tetragonal ZrAl3: theory against experiment

C44. Measurements give 87.2 GPa (295 K). Calculations give 8.99 GPa with EAM (force field), 91.1 GPa with r2SCAN, 76.98 GPa with PET-OMat-S (machine-learned potential) and 83.09 GPa with PBE.

Debye temperature. In the lab it is 575 K (from elastic constants, from measured room-temperature elastic constants) and 577 K (single crystal, 295 K, from elastic constants, ultrasonic velocities). Calculations give 573.4 K with PBE, 595 K with r2SCAN and 545.9 K with PET-OMat-S (machine-learned potential).

Lattice constant c. In the lab it is 17.315 Å (powder X-ray diffraction). Calculations give 17.33 Å with PBE, 17.22 Å with r2SCAN, 17.12 Å with HSEsol, 17.23 Å with MS2, 17.29 Å with BEEF-vdW, 17.35 Å with optB88-vdW, 17.18 Å with PBEsol, 17.56 Å with vdW-DF2, 17.24 Å with SCAN, 17.09 Å with PBE+D3, 17.42 Å with B3LYP, 17.05 Å with LDA, 17.23 Å with HSE06 and 17.24 Å with PBE0.

Poisson's ratio. Measurements give 0.19 (single crystal). Calculations give 0.198 with PET-OMat-S (machine-learned potential), 0.18 with r2SCAN and 0.179 with PBE.

Density. Measurements give 4.1 g/cm³ (tetragonal) and 4.098 g/cm³ (X-ray density). Calculations give 4.092 g/cm³ with PBE, 4.191 g/cm³ with PBEsol and 4.155 g/cm³ with r2SCAN.

C66. Experiment gives 102.2 GPa (295 K). Calculations give 110 GPa with r2SCAN.

C13. Measurements give 49.1 GPa (295 K). Calculations give 62.14 GPa with EAM (force field), 44.08 GPa with PBE, 56 GPa with PET-OMat-S (machine-learned potential) and 47.7 GPa with r2SCAN.

C33. Measurements give 208.3 GPa (295 K). Calculations give 186.8 GPa with PET-OMat-S (machine-learned potential), 66.67 GPa with EAM (force field), 219 GPa with r2SCAN and 203.5 GPa with PBE.

Resistivity at 300 K. Experiment gives 17 μΩ cm (293 K). Calculations give 10 μΩ cm with r2SCAN.

Formation energy. Measurements give -206.4 kJ/mol, or -0.5348 eV/atom (formation enthalpy, D023 tetragonal (tI16), 298 K, solution calorimetry in liquid Al), -196 kJ/mol, or -0.5079 eV/atom (formation enthalpy, Knudsen effusion) and -206 kJ/mol, or -0.535 eV per atom (formation enthalpy, at 298 K, by solution calorimetry). Calculations give -0.582 eV/atom with PBE0, -0.508 eV/atom with PBEsol, -0.564 eV/atom with HSE06, -0.523 eV/atom with PET-OMATPES (a learned potential that was trained on r2SCAN), at its own relaxed structure and not DFT's, -0.556 eV/atom with r2SCANh, -0.562 eV/atom with B3LYP, -0.495 eV/atom with PBE, -0.525 eV/atom with r2SCAN, -0.48 eV/atom with rVV10, -0.514 eV/atom with PET-MAD-S 1.6 (machine-learned potential), -0.508 eV/atom with OFR2, -0.511 eV/atom with r2SCAN-L, -0.51 eV/atom with MS2 and -0.533 eV/atom with LDA.